In2Al2As3P (R3m) by PBEsol (remark: without LO-TO splitting) -> highest Γ-point phonon frequency 364 cm⁻¹
WTi3Si4 (Pmm2) by r²SCAN -> electronic density of states near the Fermi level (within about 0.2 eV) 0.440 states/eV per atom
SrAgSCl (P4/nmm), +2.4% uniaxial strain along [001] by r²SCAN -> computed Eg 1.61 eV
CaNi2Ge2 (I4/mmm) by LAK -> formation enthalpy -0.44 eV atom⁻¹
LaYPt2 (Amm2) by GAM -> formation enthalpy -0.84 eV atom⁻¹
VIr3 (Pm-3m) by r²SCAN -> minimum optical phonon frequency ω_min at the Γ point (imaginary modes negative) 120.0 cm⁻¹
CaSc2SnO6 (R3) by PBEsol -> minimum optical phonon frequency ω_min at the Γ point (imaginary modes negative) 168.3 cm⁻¹, average high-frequency dielectric constant 4.436, direction-averaged n(0) 2.106, double refraction (ne − no) -0.072
CaSnO3 (R-3), +1% biaxial strain in the (0001) plane by DD-RSH-CAM -> computed Eg 6.21 eV; vs observed: unstrained CaSnO3 (R-3): band gap = 4.4 eV (powder, optical absorption)
AuGaSSe (P63mc), keeping the InGaSSe lattice by rVV10 (remark: without LO-TO splitting) -> highest Γ-point phonon frequency 269 cm⁻¹
Co2Sn2Ge (P-3m1) by r²SCAN -> electronic density of states near the Fermi level (within about 0.2 eV) 0.549 states/eV per atom
Y6Cr2InN3 (C2/m) by HSE06 (remark: not the ground state) -> formation enthalpy -0.84 eV atom⁻¹
Sr3InO (Pm-3m), +2% biaxial (001) strain at constant perpendicular cell length by r²SCAN (remark: without LO-TO splitting) -> highest Γ-point phonon frequency 229 cm⁻¹
Rb2CdFCl3 (Immm) by LDA -> formation enthalpy -2.01 eV atom⁻¹
rock-salt tin selenide, +1.2% [110] uniaxial strain by LDA -> minimum optical phonon frequency ω_min at the Γ point (imaginary modes negative) 28.90 cm⁻¹
Cu2SiO4 (I-42d), +1.6% biaxial strain in the (001) plane by r²SCAN -> average volume per atom 11.2 Å^3/atom
KTl3F4 (Pm) by r²SCAN (remark: doubtful) -> directionally averaged hole effective mass (harmonic mean) 1.826 m_e